Simulation summary

Calculations on Ba substituting for Sr in Sr3ScRhO6 [R-3c] (1 in 12) with GW (G₀W₀@r2SCAN) yield a calculated width of the largest electronic gap close to E_F of 4.192 eV and a calculated E_LUMO − E_HOMO of 4.192 eV.

Experimentally, In0.5Ga0.25Al0.25P (alloy, F-43m) has a band gap of 2.25 eV (disordered alloy, at direct-indirect crossover composition). With optB88-vdW, we obtain for ordered In0.5Ga0.25Al0.25P [Pc, monoclinic] a calculated width of the largest electronic gap close to E_F of 1.074 eV and a calculated E_LUMO − E_HOMO of 1.074 eV.

With r2SCAN, we obtain for neutral Al_Sc (site 3 of 3) in AlIn3N7Sc3 [R3m, rhombohedral] (42-atom cell) a calculated width of the largest electronic gap close to E_F of 1.515 eV and a calculated E_LUMO − E_HOMO of 1.515 eV.

With LDA, we obtain for AlBN2 [Imm2, orthorhombic] a calculated width of the largest electronic gap close to E_F of 2.275 eV and a calculated E_LUMO − E_HOMO of 2.275 eV.

With r2SCAN+rVV10, we obtain for I_Cl (next to 2 Cd and 2 Sr) in CdCl2O2PbSr [Cm, monoclinic] (1 in 8) a calculated width of the largest electronic gap close to E_F of 3.306 eV and a calculated E_LUMO − E_HOMO of 3.306 eV.

With HISS, we obtain for Bi2Ca2O7 [Imma, orthorhombic] a calculated width of the largest electronic gap close to E_F of 2.518 eV and a calculated E_LUMO − E_HOMO of 2.518 eV.

Calculations on Se substituting for S (site 3 of 5) in MgPb2Sn2S5 [R3m] (1 in 15) with MN15 yield a calculated width of the largest electronic gap close to E_F of 1.656 eV and a calculated E_LUMO − E_HOMO of 1.656 eV.

In experiments on BiS2 (monoclinic high-pressure phase, C2/m), the band gap is 1.1 eV (powder, UV-Vis-NIR spectroscopy). With HSE06+D3(BJ), we obtain for Te_S (site 4 of 4) in BiS2 [C2/m, monoclinic] (1 in 24) a calculated width of the largest electronic gap close to E_F of 1.718 eV and a calculated E_LUMO − E_HOMO of 1.718 eV.

Calculations on P_O (site 4 of 11) in Ca5Ge3O11 [P-1, triclinic] (1 in 22) with GW (G₀W₀@r2SCAN) (remark: doubtful) yield a calculated width of the largest electronic gap close to E_F of 2.658 eV.

Experiment gives undoped InP (F-43m) a band gap of 1.35 eV (300 K). Calculations on Se substituting for In in zinc-blende InP [F-43m] (1 in 16) with MS-B86bl yield a calculated width of the largest electronic gap close to E_F of 0.809 eV and a calculated E_LUMO − E_HOMO of 0.000 eV.

Calculations on Bi_Si in N2Si [Pa-3, cubic] (1 in 16) with HSE06 yield a calculated width of the largest electronic gap close to E_F of 2.265 eV, a calculated E_LUMO − E_HOMO of 0.857 eV, a total spin magnetic moment of the cell of 1 μB and a highest spin moment of any atom of 0.159 μB.

With r2SCAN, we obtain for Al_Zn (site 1 of 5) in HgSe6Zn5 [P1, triclinic] (1 in 20) a calculated width of the largest electronic gap close to E_F of 1.087 eV and a calculated E_LUMO − E_HOMO of 0.000 eV.